We ran DFT (PBEsol) on Na6GeS in P-6m2 (at 4 GPa) and found that its ΔV/V0 is -13.69 %.

We ran r2SCAN meta-GGA on Sn2GeSiTe8 in Pmmm and found that its mean atomic volume is 33 A^3/atom.

We ran DFT (PBE) on rhombohedral lanthanum chromite (remark: not the ground state) and found that its largest on-site spin moment is 2.719 μ_B and its total energy with respect to the Pm-3m structure is -63.58 meV/atom. Measurements on LaCrO3 (Pnma) find an ordered moment of 2.45 μB (for Cr, 4.2 K).

We ran DFT (PBEsol) on stannite Cu2MnSnS4 in I-42m and found that its ΔEf is -0.4 eV atom⁻¹.

When cubic BaSnO3 in Pm-3m is calculated with DFT-LDA, the mass density is 7.327 g/cc, the avg. NN distance rNN is 2.220 angstrom, the lattice parameter along the a axis is 4.100 angstrom and the ⟨dNN⟩ (Sn site, 6-fold coordination) is 2.050 angstrom. In the lab, it shows a density of 7.24 g/cm³ (cubic, 298 K) and a = 4.117 Å (cubic).

When hexagonal lanthanum oxide is calculated with GW (G₀W₀@PBE), the calculated smallest direct gap is 5.786 eV. Experiment gives La2O3 (C-form, Ia-3) an optical gap of 5.6 eV (film, onset of strong absorption, UV absorption edge).

We ran r2SCAN meta-GGA on BiVTe4 in C2/m and found that its calculated band gap is 0.0 eV.

We ran PBE+U on BaCrO2 in P4/mmm (-3% (001) biaxial strain) and found that its magnetization M is 0.0 μB per atom.

We ran r2SCAN meta-GGA on NbWMo2Se8 in P-6m2 and found that its calculated band gap is 0.0 eV.

When ordered Mg0.2Zn0.8S in R3m (+1.5% (0001) biaxial strain) is calculated with DFT (PBEsol), the mean atomic volume is 20 A^3/atom.

We ran EAM (force field) on nickel (Ni) in I4/mmm and found that its mean atomic volume is 11 A^3/atom. In the lab, Ni (Fm-3m) shows a volume of 10.94 Å³/atom (293 K, diffraction).

We ran DFT (PBEsol) on Ag4PdCuSn2 in Pm (-1.5% (001) biaxial strain) and found that its mean atomic volume is 17 A^3/atom.

When α-quartz SiO2 in P3221 (+2% biaxial strain in the (0001) plane) is calculated with r2SCAN+D3(BJ)-ATM, the lowest zone-centre optic mode frequency (negative when imaginary) is 123.4 1/cm, the mean electronic dielectric constant ε∞ is 2.362, the static refractive index n(0) averaged over directions is 1.537 and the refractive index difference ne − no is 0.003. Experimentally, unstrained SiO2 (quartz, P3121) has a refractive index of 1.542 (single crystal, at 589.3 nm, birefringent) and a size of the birefringence of 0.00911 (single crystal, at 589 nm). Experimentally, unstrained SiO2 (α-quartz, P3121) has an electronic permittivity of 2.4.

We ran MACE-MPA-0 (machine-learned potential) on a freestanding sheet of molybdenum trichloride (MoCl3) (biaxially strained in plane by +1.2%) and found that its energy difference ΔE with respect to the unstrained lattice is 0.610 meV/atom and its average in-plane stress σ2D (+ tensile, − compressive) is 0.200 N/m.

We ran DFT (PBEsol) on Ag2GaBSi2 in P-6m2 and found that its mass density is 6.078 g/cc, its avg. NN distance rNN is 2.410 angstrom, its lattice parameter along the a axis is 3.797 angstrom, its unit-cell edge length c is 7.711 angstrom and its ⟨dNN⟩ (Ag site, 13-fold coordination) is 2.975 angstrom.

When Cd5ZnS6 in Cm is calculated with DFT (PBE), the ΔEf is -0.7 eV atom⁻¹.

When TiVO4 in Pnc2 is calculated with DFT (PBEsol), the mean density of states in a window of roughly ±0.4 eV centred on EF is 0.420 states/eV per atom, the spin polarization P close to the Fermi level is 91.41 % and the largest on-site spin moment is 0.937 μ_B.

When NaCuO in I4/mmm (-4.5% biaxial (100) strain at constant perpendicular cell length) is calculated with DFT (PBE), the effective mass of electrons is 0.60 m_e.

We ran WC on rock-salt AgF in Fm-3m (remark: doubtful) and found that its mean density of states in a window of roughly ±0.2 eV centred on EF is 0.192 states/eV per atom.

When palladium diantimonide (PdSb2) in C2/c (-2.4% (001) biaxial strain) is calculated with DFT (PBE), the energy difference ΔE with respect to the unstrained lattice is 9.560 meV/atom and the mean in-plane stress σ∥ (positive = tensile) is -2.404 GPa.

When ScGaAlN3 in I4mm (-1.5% uniaxial strain parallel to [110]) is calculated with DFT (PBE), the orientationally averaged effective hole mass (harmonic average) is 0.319 m_e, the energy difference ΔE with respect to the unstrained lattice is 1.952 meV/atom and the uniaxial stress (tension positive) is -4.130 GPa.

We ran revTPSS on Hg3Zn2S3Se2 in R3m and found that its calculated smallest direct gap is 0.207 eV.

When Pt7Cu3 in C2 is calculated with EAM (force field), the G_Hill is 49.71 GPa and the VRH Young's modulus is 138.1 GPa.

When HfV3O8 in C2/m is calculated with PET-OMat-S (machine-learned potential), the G_Hill is 107.8 GPa and the VRH Young's modulus is 277.9 GPa.

We ran DFT-LDA on TaWMo2Se8 in Cm (+0.75% uniaxial strain along [010]) and found that its mean atomic volume is 20 A^3/atom.

When B20 PtAl in P213 (at 8 GPa) is calculated with RPBE (remark: doubtful), the mean density of states in a window of roughly ±0.2 eV centred on EF is 0.162 states/eV per atom.

When BaVO2S in Pmm2 (AFM, alternating (010) planes) is calculated with r2SCAN+rVV10 (remark: doubtful: it includes the strain energy of another functional's geometry), the ΔE with respect to the FM-initialized state is 32.51 meV per V atom.

We ran revTPSS on Sc3GaO6 in R3 (+3% biaxial strain in the (11-20) plane) and found that its calculated band gap is 4.2 eV.

When Zr3Si3N8 in R-3m is calculated with DFT (PBEsol), the bulk modulus B0 is 231 GPa.

When tantalum pentoxide (Ta2O5) in Cmmm (-1.5% (010) biaxial strain) is calculated with DFT (PBE), the calculated band gap is 2.3 eV. Experimentally, unstrained Ta2O5 (Amm2) has a band gap of 4.0 eV (powder, diffuse reflectance).

When RuCoNi2Si8 in P2/m is calculated with PET-OMat-S (machine-learned potential), the ΔEf is -0.4 eV atom⁻¹.

We ran rev-vdW-DF2 on PZT 50/50 (Pb2ZrTiO6) in Pmm2 (-2.25% biaxial (001) strain at constant perpendicular cell length) and found that its calculated smallest direct gap is 2.296 eV.